{"compound": "trigonal Cd4S2SeTe", "space_group": "No. 156", "system": "-3% uniaxial deformation along [0001], cell otherwise fixed", "method": "r²SCAN", "E(ε) − E(0) [meV atom⁻¹]": 7.419, "uniaxial stress (tension positive) [GPa]": -2.514}
{"compound": "tetragonal KMg4PAs2", "space_group": "No. 123", "method": "GGA-PBEsol", "remark": "doubtful", "me* [m0]": 0.39}
{"compound": "orthorhombic MgPb2Zn3Te6", "space_group": "No. 25", "method": "HSE", "calculated band gap [eV]": 1.25}
{"compound": "tetragonal Ce2ZnNiN", "space_group": "No. 123", "method": "PBEsol+SOC", "DOS near EF (about ±0.2 eV) [states/eV per atom]": 2.128}
{"compound": "triclinic C8H7ClO2Ru", "space_group": "No. 2", "system": "at 2 GPa", "method": "r²SCAN+rVV10", "volume per atom [Å³ per atom]": 10.0}
{"compound": "MnWB", "space_group": "P4/mbm", "system": "on the lattice of MoWB", "method": "HSE", "DOS near EF (about ±0.4 eV) [states/eV per atom]": 0.266, "spin polarisation in the vicinity of the Fermi level [%]": -9.34, "largest on-site spin moment [μB]": 3.990}
{"compound": "cubic MnGa4", "space_group": "No. 229", "system": "+4.5% [110]/[001] shear strain", "method": "v2-sregTM", "remark": "not the ground state", "net magnetic moment μ [μB per atom]": 0.16}
{"compound": "rhombohedral Pd6Se", "space_group": "No. 166", "method": "PET-OMat-S (machine-learned potential)", "B0 [GPa]": 149}
{"compound": "orthorhombic TlAuS2", "space_group": "No. 63", "method": "PET-OMat-S (machine-learned potential)", "remark": "without LO-TO splitting", "highest phonon wavenumber at q = 0 (without LO–TO splitting) [cm^-1]": 321}
{"compound": "C12H8O4S4", "space_group": "C2221", "system": "+2.4% biaxial strain in the (001) plane, other dimensions held", "method": "rVV10", "me* [m0]": 2.10}
{"compound": "tetragonal Mg2Co2Ge", "space_group": "No. 127", "method": "GGA-PBEsol", "C13 [GPa]": 52.16, "C33 [GPa]": 166.4, "C44 [GPa]": 53.23, "largest on-site spin moment [μB]": 0.116, "ν (Hill average)": 0.291, "longitudinal sound velocity vl (polycrystalline) [km/s]": 5.817}
{"compound": "Na4UO5", "space_group": "I4/m", "system": "+1.5% uniaxial strain along [001]", "method": "PET-OMat-S (machine-learned potential)", "volume per atom [Å³ per atom]": 13.7}
{"compound": "tetragonal Pd5CuCd4", "space_group": "No. 123", "method": "PET-OMat-S (machine-learned potential)", "E_form [eV atom⁻¹]": -0.36}
{"compound": "D019 Fe3Ga", "space_group": "P63/mmc", "system": "+2% uniaxial strain along [0001]", "method": "GGA-PBEsol", "DOS near EF (about ±0.2 eV) [states/eV per atom]": 0.727, "spin polarisation in the vicinity of the Fermi level [%]": -2.13, "largest on-site spin moment [μB]": 2.191, "MAE per atom (> 0 for easy axis) [meV atom⁻¹]": -0.141, "magnetocrystalline anisotropy energy density (positive for an easy axis) [MJ/m³]": -1.936, "orbital moment m_orb of the most strongly magnetic element [μB]": 0.053, "experimental value": "unstrained Fe3Ga (Fm-3m): ordered moment = 2.18 μB (for Fe, 298 K, site D)"}
{"compound": "Na3SbO4", "space_group": "I-43m", "method": "GGA-PBEsol", "remark": "without LO-TO splitting", "highest phonon wavenumber at q = 0 (without LO–TO splitting) [cm^-1]": 681}
{"compound": "cubic cesium hexafluorogermanate (Cs2GeF6)", "space_group": "No. 225", "method": "r²SCAN", "volume per atom [Å³ per atom]": 20.1, "experimental value": "volume = 20.18 Å³/atom (diffraction)"}
{"compound": "monoclinic RbAu3S2", "space_group": "No. 12", "method": "GGA-PBEsol", "me* [m0]": 0.39}
{"compound": "monoclinic Hf2S3Se", "space_group": "No. 12", "method": "rev-vdW-DF2", "density ρ [g/cm³]": 6.301, "average nearest-neighbor distance [Å]": 2.552, "lattice parameter a [Å]": 15.89, "b [Å]": 3.648, "c-axis length [Å]": 12.42, "β angle of the conventional unit cell [deg]": 128.8}
{"compound": "orthorhombic Zn5HgSiO8", "space_group": "No. 71", "method": "HSE", "calculated direct band gap [eV]": 1.418, "median photon energy of the optical transitions [eV]": 9.435}
{"compound": "rhombohedral Sc3N", "space_group": "No. 167", "method": "SevenNet-l3i5 (machine-learned potential)", "volume per atom [Å³ per atom]": 18.1}
{"compound": "Rb2ZnGeSe4", "space_group": "P4/nbm", "method": "HSE03", "remark": "doubtful: it includes the strain energy of another functional's geometry", "E − E(I-42m ordering) [meV atom⁻¹]": 10.33}
{"compound": "NiAs-type titanium monoantimonide", "method": "GGA-PBEsol", "DOS near EF (about ±0.2 eV) [states/eV per atom]": 0.860}
{"compound": "Zr2ZnAl", "space_group": "P4/mmm", "method": "r²SCAN", "volume per atom [Å³ per atom]": 18.7}
{"compound": "CsCl-type iron monoaluminide", "system": "under biaxial strain of +0.8% in the (111) plane", "method": "rev-vdW-DF2", "DOS near EF (about ±0.2 eV) [states/eV per atom]": 1.155, "Fermi velocity averaged over the Fermi surface [10⁵ m/s]": 3.054, "spin polarisation in the vicinity of the Fermi level [%]": -71.00, "largest on-site spin moment [μB]": 0.667, "E(ε) − E(0) [meV atom⁻¹]": 1.908, "mean in-plane stress σ∥ (positive = tensile) [GPa]": 3.237, "experimental value": "unstrained FeAl (Pm-3m): ordered moment = 0 μB (for Fe)"}
{"compound": "triclinic PdPtSe2O6", "space_group": "No. 2", "method": "rSCAN", "directionally averaged hole effective mass (harmonic mean) [m0]": 2.564}
{"compound": "Hf5Ga2N3", "space_group": "R-3m", "method": "GGA-PBEsol", "calculated band gap [eV]": 0.00}
{"compound": "tetragonal perovskite potassium niobate", "system": "+3.6% [110]/[001] shear strain", "method": "DFT-LDA", "remark": "doubtful", "directionally averaged hole effective mass (harmonic mean) [m0]": 1.415}
{"compound": "CaInAlF6", "space_group": "P312", "method": "vdW-DF-C09", "remark": "doubtful", "me* [m0]": 0.86}
{"compound": "rhombohedral MnCoF6", "space_group": "No. 148", "method": "HSE", "calculated direct band gap [eV]": 2.341, "largest on-site spin moment [μB]": 2.751}
{"compound": "Y2NiZn", "space_group": "P21/m", "system": "+1.6% uniaxial strain along [001]", "method": "MACE-MPA-0 (machine-learned potential)", "E(ε) − E(0) [meV atom⁻¹]": 0.472, "uniaxial stress (tension positive) [GPa]": 0.439}
{"compound": "tetragonal Ba2Ag4Sn3Pb", "space_group": "No. 115", "method": "HSE", "remark": "doubtful: it includes the strain energy of another functional's geometry", "E_form [eV atom⁻¹]": -0.39}
{"compound": "tetragonal Al7AsSb6", "space_group": "No. 119", "method": "r²SCAN", "volume per atom [Å³ per atom]": 28.5}